DFT results

Within MACE-MPA-0 (machine-learned potential), LuScAl2O6 (Fm-3m) (remark: without LO-TO splitting) is found to have a highest-frequency Γ mode without LO–TO splitting of 913 cm⁻¹. Al5P3As2 (I-4m2) (-2.25% biaxial strain in the (110) plane, other dimensions held) was studied in DFT (PBEsol) (remark: without LO-TO splitting), where its highest-frequency Γ mode without LO–TO splitting equals 469 cm⁻¹. Within DFT (PBE), CdLi₂P₂Zn (P-4m2, No. 115) (+1% uniaxial strain parallel to [100]) (remark: without LO-TO splitting) is found to have a highest-frequency Γ mode without LO–TO splitting of 364 cm⁻¹. In3GaSe3S (P3m1) (at 1 GPa) was studied in rVV10 (remark: without LO-TO splitting), where its highest-frequency Γ mode without LO–TO splitting equals 263 cm⁻¹. InSbTe4 (Cmmm) was studied in DFT (PBE) (remark: without LO-TO splitting), where its highest-frequency Γ mode without LO–TO splitting equals 133 cm⁻¹. A sheet of CrCl3 was studied in DFT (PBEsol) (remark: without LO-TO splitting), where its highest-frequency Γ mode without LO–TO splitting equals 383 cm⁻¹. Within MACE-MPA-0 (machine-learned potential), MgTe₄Y₂ (P-6m2, No. 187) (+2% equibiaxial strain in (0001)) (remark: without LO-TO splitting) is found to have a highest-frequency Γ mode without LO–TO splitting of 261 cm⁻¹. Within GFN1-xTB (tight binding), C₈SiSn (Cm, No. 8) (remark: without LO-TO splitting) is found to have a highest-frequency Γ mode without LO–TO splitting of 1170 cm⁻¹. CGePb₂ (P3m1, No. 156) was studied in PET-OMat-S (machine-learned potential) (remark: without LO-TO splitting), where its highest-frequency Γ mode without LO–TO splitting equals 426 cm⁻¹. Within PET-OMat-S (machine-learned potential), NbSi₄Zr₃ (Pmmm, No. 47) (remark: without LO-TO splitting) is found to have a highest-frequency Γ mode without LO–TO splitting of 365 cm⁻¹. AlAs₃In₂ (I-4m2, No. 119) (-3.6% biaxial (110) strain at constant perpendicular cell length) was studied in PET-OMat-S (machine-learned potential) (remark: without LO-TO splitting), where its highest-frequency Γ mode without LO–TO splitting equals 352 cm⁻¹. ZnO (F-43m) was studied in DFT (PBEsol) (remark: without LO-TO splitting), where its highest-frequency Γ mode without LO–TO splitting equals 384 cm⁻¹. Experimentally, ZnO (P63mc) has a highest zone-centre phonon of 552 cm⁻¹ (the silent B1 mode, at 10 K, by inelastic neutron scattering, on a single crystal).